Calculated properties

* AlN [F-43m]: CHGNet 0.3.0 (machine-learned potential) volume 10.6 Å³ per atom; vs measured: AlN (P63mc): volume 10.43 Å³/atom (diffraction)
* Ti2Ru [Cmcm]: r2SCAN volume 15.2 Å³ per atom
* Hf4AlPb [I422]: r2SCAN+rVV10 (remark: doubtful) energy of mixing from Hf2Pb and Hf2Al in the I4/mcm structure -25.49 meV/atom
* Ag1 Ga1 Ta1 [P4/nmm]: r2SCAN density 11.60 g/cm³, mean distance to the nearest neighbour 2.791 Å, lattice constant a 3.388 Å, lattice constant c 8.944 Å, mean distance from the Ta site to its 9 nearest neighbours 2.789 Å